DFT results

- alpha-Ga2O3 [R-3c], +1% uniaxial strain along [0001]: PBEsol mean electron effective mass 0.23 m_e; vs experiment: Ga2O3 (alpha (corundum, rhombohedral), R-3c): electron mass = 0.316 m_e (film, along c, infrared ellipsometry)
- ordered Ge₁.₅Si₁.₅N₄ [R3], uniaxial strain ∥ [0001]: +1%, transverse dimensions constant: PBE mean electron effective mass 0.33 m_e
- hafnium zirconium tin sulfide HfZrSn₂S₈ [C2/m]: r2SCAN mean electron effective mass 0.25 m_e
- GaAlN2 [Cm]: PBEsol mean electron effective mass 0.23 m_e
- PbCdSeTe [R3m]: revTPSS (remark: doubtful: the gap is so narrow that the bands may be inverted) mean electron effective mass 0.18 m_e
- ordered CdS₀.₅Se₀.₅ [Cm], sheared by +1.5% between the [100] and [010] axes: GLLB-SC mean electron effective mass 0.13 m_e
- B8 BaO, under uniaxial strain of -2.4% in the [11̄00] direction: AM05 (remark: doubtful) mean electron effective mass 0.50 m_e; vs experiment: unstrained BaO (phase not stated): electron mass = 0.86 m_e (500 to 700 K, polaron, Hall mobility)
- magnesium scandium lead oxide MgSc₂PbO₆ [Imm2]: r2SCAN mean electron effective mass 0.46 m_e